Calculated properties

When the (001) surface of C54 TiSi2 in Fddd (10.7 Å film) is calculated with BLYP, the density of states within about 0.2 eV of the Fermi level is 0.636 states/eV per atom.

When substitutional palladium on the nickel site (Pd(Ni)) in NiTiSi4 in R-3m, rhombohedral (1 in 4) is calculated with GGA-PBE (remark: doubtful: it includes the strain energy of another functional's geometry), the substitution energy is 0.71 eV.

We ran HSE on the (11-20) surface of TiSiC2 in P3m1 (9.7 Å film) and found that its electron affinity is 2.89 eV.

We ran GGA-PBEsol on the MoTiGe2Si2 (100) surface in C2, monoclinic (6.3 Å film) (remark: doubtful: it includes the strain energy of another functional's geometry) and found that its surface energy is 1.86 J/m².

We ran optB86b-vdW on the Ta2HfGe2Si4 (001) surface in C222, orthorhombic (13.4 Å film) and found that its density of states within about 0.2 eV of the Fermi level is 0.496 states/eV per atom.

We ran r²SCAN on Ta substituting for Nb in NbO2 in I41/a (1 in 8) (remark: doubtful: it includes the strain energy of another functional's geometry) and found that its substitution energy is -0.77 eV.

We ran MEAM (force field) on the hcp Co (10-10) surface in P63/mmc, hexagonal (6.5 Å film) and found that its surface energy is 2.12 J/m². In the lab, Co (β (HCP), P63/mmc) shows a mean surface energy of 2.1 J/m².

When a neutral cadmium vacancy (V(Cd)) in CdO in Fm-3m, cubic (32-atom cell) is calculated with GGA-PBE, the net spin moment of the cell is 2.027 μB and the largest spin moment on one atom is 0.180 μB.

We ran PBE+D4 on a neutral interstitial copper atom (Cu(i)) in ordered GaTe0.5Se0.5 in P3m1, trigonal (48-atom cell) and found that its theoretical gap between filled and empty levels is 0.000 eV.

We ran r²SCAN on a neutral Ba vacancy (site 2 of 2) in 4H-BaRuO3 in P63/mmc (40-atom cell) (remark: doubtful) and found that its density of states within about 0.4 eV of the Fermi level is 0.579 states/eV per atom.

When NbLa3O7 in Cmcm, orthorhombic is calculated with PBE0@PBE, the theoretical band gap is 5.53 eV. When NbLa3O7 (phase not stated) is measured, the band gap is 3.9 eV (powder).

When the rock-salt NiO (001) surface (4.1 Å film) is calculated with GGA-PBEsol (remark: not the ground state; doubtful), the density of states within about 0.2 eV of the Fermi level is 0.540 states/eV per atom, the spin polarisation near the Fermi level is -30.46 % and the largest spin moment on one atom is 1.276 μB.

We ran optB88-vdW on the (110) surface of Cr in Im-3m (8.0 Å film) (remark: doubtful) and found that its density of states within about 0.2 eV of the Fermi level is 1.082 states/eV per atom.

When a sheet of α-GeSe (2 layers) is calculated with rev-vdW-DF2 (remark: doubtful), the cleavage energy is 0.47 J/m².

We ran PET-OMAD-S+D3(BJ) (machine-learned potential) on Al2NaKTe4 in I422, tetragonal and found that its formation energy is -0.69 eV per atom.

We ran GGA-PBEsol on substitutional gadolinium on the lanthanum site (Gd(La)) in Co2LaGe2 in I4/mmm, tetragonal (1 in 5) and found that its lattice constant a is 3.994 Å, its lattice constant c is 10.22 Å, its mean distance from the doped site to its 16 nearest neighbours is 3.181 Å and its change in volume per atom is -1.401 %.

We ran DFT-LDA on a sheet of 1T-SnSSe (2 layers) (remark: doubtful) and found that its ionization energy is 6.40 eV.

We ran PBE+D3(BJ) on a sheet of ordered SnS1.5Se0.5 in Cm, monoclinic (1 layer) (remark: doubtful) and found that its electron effective mass is 0.36 electron masses.

When SnO2 in I4/m, tetragonal is calculated with GGA-PBEsol, the lattice constant a is 10.69 Å and the lattice constant c is 3.202 Å.

We ran DFT-LDA on GaAl4Sb5 in R3m (remark: doubtful: it includes the strain energy of another functional's geometry) and found that its formation energy is -0.14 eV per atom.

When a (11-20) film of GaLiS2 (about 8 Å thick (on the ordered crystal's own axes)) is calculated with GGA-PBEsol, the ionization energy is 6.08 eV.

When Be2PI in R3m, rhombohedral is calculated with PBE+D3(BJ), the formation energy is -0.27 eV per atom.

We ran MACE-MPA-0 (machine-learned potential) on AlGdO3 in R-3c, rhombohedral and found that its formation energy is -3.42 eV per atom. Experimentally, AlGdO3 (perovskite, Pnma) has a formation enthalpy of -1785 kJ/mol (298 K).

When ZrGeSi4N8 in P1, triclinic is calculated with GGA-PBEsol (remark: doubtful: it includes the strain energy of another functional's geometry), the formation energy is -0.89 eV per atom.

When a sheet of Bi2MnS2Te2 in R3m, rhombohedral (1 layer) is calculated with rev-vdW-DF2 (remark: doubtful: the gap is so narrow that the bands may be crossed or inverted), the theoretical band gap is 0.14 eV.

When the CuAl (110) surface in P4/mmm, tetragonal (9.8 Å film) is calculated with GGA-PBE, the density of states within about 0.2 eV of the Fermi level is 0.379 states/eV per atom.

We ran GGA-PBE on the ordered Ga0.5Al0.5N (010) surface in Pmc21, orthorhombic (11.0 Å film) and found that its mean distance to the nearest neighbour is 1.882 Å, its distance between the film's outermost nuclei is 9.000 Å and its shortest distance between two atoms is 1.826 Å.

When the SnGeSeTe (010) surface in R3m, rhombohedral (8.4 Å film) is calculated with r²SCAN, the electron affinity is 4.01 eV.

We ran BLYP on substitutional nitrogen on the oxygen site (N(O)) (2-fold site) in ZrCrO3 in Pnma, orthorhombic (8.33% N) (remark: not the ground state; doubtful: the moment doesn't fit the electron count, so bands are partly filled on this k-mesh) and found that its net spin moment of the cell is 14.48 μB and its largest spin moment on one atom is 3.449 μB.

When the (010) surface of La3Pb7 in Cmmm (13.0 Å film) is calculated with r²SCAN, the surface energy is 0.65 J/m².

When the (100) surface of HfO2 in Pca21 (7.8 Å film) is calculated with HSE06@PBE, the theoretical smallest direct gap is 5.843 eV. As measured, bulk HfO2 (monoclinic, P21/c) has a smallest direct gap of 5.61 eV (powder, 300 K, diffuse reflectance).

We ran GGA-PBEsol on substitutional silver on the nickel site (Ag(Ni)) in C15 Ni2Zr (1 in 16) and found that its density of states within about 0.4 eV of the Fermi level is 1.033 states/eV per atom.